{"compound": "BaCdTiSe4", "space_group": "P21/m, #11", "system": "-1% equibiaxial strain in (100)", "method": "EV93", "theoretical smallest valence-to-conduction band gap at the same k-point [eV]": 1.733}
{"compound": "NaBaAgGeS4", "space_group": "I-4, #82", "system": "keeping the NaBaAgSnS4 lattice", "method": "HSE06", "theoretical smallest valence-to-conduction band gap at the same k-point [eV]": 2.895, "hole effective mass (harmonic mean over directions) [m_0]": 1.079}
{"compound": "C4H5BrClN3", "space_group": "P-1", "system": "at 0.5 GPa", "method": "r²SCAN+D3(BJ)", "theoretical smallest valence-to-conduction band gap at the same k-point [eV]": 2.545}
{"compound": "NiPdSn2O8", "space_group": "Imm2", "method": "HSE06", "remark": "doubtful", "theoretical smallest valence-to-conduction band gap at the same k-point [eV]": 1.186}
{"compound": "Ba2SnSe2S2", "space_group": "P21/m", "method": "evGW0@PBEsol", "theoretical smallest valence-to-conduction band gap at the same k-point [eV]": 3.191}
{"compound": "barium monoselenide", "space_group": "P63/mmc, #194", "method": "r²SCANh", "theoretical smallest valence-to-conduction band gap at the same k-point [eV]": 2.899, "measured": "BaSe (NaCl structure, Fm-3m): smallest direct gap 3.66 eV (2 K, at X)"}
{"compound": "NaBiAg2Cl6", "space_group": "R3, #146", "system": "at 6 GPa", "method": "evGW0@PBEsol", "theoretical smallest valence-to-conduction band gap at the same k-point [eV]": 4.905}
{"compound": "SnZnS2", "space_group": "P63mc, #186", "method": "vdW-DF-cx", "theoretical smallest valence-to-conduction band gap at the same k-point [eV]": 1.225}
{"compound": "Hf4ZrSnN8", "space_group": "Amm2, #38", "system": "under uniaxial strain of +2.4% in the [010] direction, other dimensions fixed", "method": "TASK", "theoretical smallest valence-to-conduction band gap at the same k-point [eV]": 1.284}
{"compound": "Al2GaPAs2", "space_group": "Imm2, #44", "system": "under +6.75% shear between [100] and [001]", "method": "LDA (VWN)", "theoretical smallest valence-to-conduction band gap at the same k-point [eV]": 1.186}
{"compound": "H4GeNCl3", "space_group": "R3, #146", "method": "rev-vdW-DF2", "theoretical smallest valence-to-conduction band gap at the same k-point [eV]": 2.092}
{"compound": "SrCu2GeO4", "space_group": "I-42m, #121", "method": "HSE06", "remark": "doubtful", "theoretical smallest valence-to-conduction band gap at the same k-point [eV]": 1.747}
{"compound": "B2AsSb", "space_group": "Aem2", "method": "HSE06", "theoretical smallest valence-to-conduction band gap at the same k-point [eV]": 1.512}
{"compound": "ZrPt2Se6", "space_group": "C2/m, #12", "system": "-1.2% equibiaxial strain in (001)", "method": "GW (G0W0 from HSE06)", "theoretical smallest valence-to-conduction band gap at the same k-point [eV]": 1.326}
{"compound": "Hf2GeSiO8", "space_group": "P-4m2, #115", "method": "HSE06@PBE", "theoretical smallest valence-to-conduction band gap at the same k-point [eV]": 4.938}
{"compound": "SnIBr2", "space_group": "C2/m, #12", "system": "-3% equibiaxial strain in (001)", "method": "HSE06+D3", "theoretical smallest valence-to-conduction band gap at the same k-point [eV]": 3.120}
{"compound": "C2H9N11O8", "space_group": "C2/c", "system": "at 2 GPa", "method": "DD-r²SCANH", "theoretical smallest valence-to-conduction band gap at the same k-point [eV]": 6.183}
{"compound": "magnesium carbodiimide", "space_group": "R-3m, #166", "system": "-3% [0001] uniaxial strain", "method": "GW (G0W0 from PBE)", "theoretical smallest valence-to-conduction band gap at the same k-point [eV]": 6.381}
{"compound": "Pb4Zn2Se3Te3", "space_group": "C2/m", "method": "LDA", "theoretical smallest valence-to-conduction band gap at the same k-point [eV]": 0.803}
{"compound": "Ca3SnF2", "space_group": "Cmcm", "system": "at 0.5 GPa", "method": "AM05", "theoretical smallest valence-to-conduction band gap at the same k-point [eV]": 0.971}
{"compound": "TiMnO4", "space_group": "P21/c, #14", "system": "+2% (001) biaxial strain, out-of-plane dimension fixed", "method": "r²SCAN", "theoretical smallest valence-to-conduction band gap at the same k-point [eV]": 0.972}
{"compound": "TiSi3C4", "space_group": "Amm2, #38", "method": "sX-LDA", "theoretical smallest valence-to-conduction band gap at the same k-point [eV]": 2.275}
{"compound": "HgBrI", "space_group": "Cmc21", "system": "at 1 GPa", "method": "DD-RSH-CAM", "theoretical smallest valence-to-conduction band gap at the same k-point [eV]": 3.648, "median optical transition energy E_med [eV]": 7.308, "measured": "HgBrI (alloy, Cmc21) at ambient pressure: band gap 2.7 eV (approximate absorption edge from UV-vis diffuse reflectance)"}
{"compound": "Cs4MgCdSn2", "space_group": "C2/m, #12", "method": "SOGGA", "theoretical smallest valence-to-conduction band gap at the same k-point [eV]": 0.209}
{"compound": "Zn2Al2N2SO", "space_group": "Pm", "method": "PBE0-1/3", "theoretical smallest valence-to-conduction band gap at the same k-point [eV]": 3.464}
{"compound": "wurtzite GaAs", "space_group": "P63mc", "system": "+3% biaxial strain in the (11-20) plane, other dimensions held", "method": "TASK", "theoretical smallest valence-to-conduction band gap at the same k-point [eV]": 0.841, "measured": "unstrained GaAs (F-43m): band gap 1.42 eV (298 K, direct)"}
{"compound": "LiCuZnHfS4", "space_group": "P222, #16", "system": "under uniaxial strain of +2% in the [010] direction, other dimensions fixed", "method": "GGA-PBEsol", "theoretical smallest valence-to-conduction band gap at the same k-point [eV]": 1.435}
{"compound": "SnSiO4", "space_group": "Cmmm, #65", "method": "QSGW", "theoretical smallest valence-to-conduction band gap at the same k-point [eV]": 5.848}
{"compound": "Pb5Se4Te", "space_group": "P-3m1, #164", "method": "HSE06", "theoretical smallest valence-to-conduction band gap at the same k-point [eV]": 1.240}
{"compound": "In2NbSbO8", "space_group": "P2, #3", "method": "GW (G0W0 from PBE)", "theoretical smallest valence-to-conduction band gap at the same k-point [eV]": 4.081}
{"compound": "CaHgPH", "space_group": "P63mc", "method": "HSE06", "theoretical smallest valence-to-conduction band gap at the same k-point [eV]": 1.492}
{"compound": "MgCdMo2O8", "space_group": "P2, #3", "method": "PBEsol+U", "theoretical smallest valence-to-conduction band gap at the same k-point [eV]": 2.397}